Simulation summary

| compound | space group | theory | atomic volume [Å^3/atom] | observed |
|---|---|---|---|---|
| ScCrPd14 | P4/mmm | r²SCAN | 15.1 | - |
| ErHP4O12 | P21/c | r²SCAN | 12.6 | volume 12.63 Å³/atom (diffraction) |
| V3WAl2C2 | P3m1 | r²SCAN | 12.2 | - |
| LiLaZnAs2 | P3m1 | r²SCAN | 22.2 | - |
| BiZr3F15 | P-1 | r²SCAN | 13.6 | - |
| TlFe2AuBr8 | P-1 | r2SCAN+U+rVV10 | 32.2 | - |
| K3LiTe2 | Ibam | r2SCAN+rVV10 | 36.6 | - |
| LiTlTiO3 | Cmcm | r²SCAN | 13.1 | - |
| SrMg2Ag2Sn2 | R-3m | r²SCAN | 24.3 | - |
| CdRhIO6 | P-31c | r²SCAN | 12.4 | - |
| Na2SrCoV2O8 | P21/c | r2SCAN+U | 12.7 | volume 12.87 Å³/atom (293 K, diffraction) |
| Tl2BeSnS4 | I-4 | r2SCAN+rVV10 | 24.4 | - |
| Sr2Eu2As2O | I4/mmm | r2SCAN+rVV10 | 26.1 | - |
| Ba6Si2Sb | Immm | r²SCAN | 41.1 | - |
| Cu2ZrGa | Fm-3m | r²SCAN | 14.8 | - |
| Cs3Y2USe6 | C2/m | r2SCAN+rVV10 | 32.8 | - |